Calculated properties

compound, space group, system, measured, method, result
VSiC2, Pm, -, -, PBE, electronic density of states near the Fermi level (within about 0.4 eV) 0.519 states/eV per atom; spin polarization near E_F 13.36 %; largest on-site spin moment 0.577 μB
Ru4PbSi3, R3, -, -, MACE-MPA-0 (machine-learned potential), bulk elastic modulus 152 GPa
CoPt3Ni2Cu6, Pmm2, -1.2% biaxial strain in the (100) plane, -, PBEsol, volume 12.1 Å3/atom
NbAu2, P6/mmm, pressurized to 3 GPa, "NbAu2 (P6/mmm) at ambient pressure: a = 4.61, c = 2.72 Å (diffraction)", PBEsol, lattice parameter along the a axis 4.602 Å; cell length c 2.712 Å; mass per unit volume 16.25 g/cm3; average distance from each atom to its closest neighbor 2.675 Å; average Nb-site bond length (14 nearest neighbors) 2.944 Å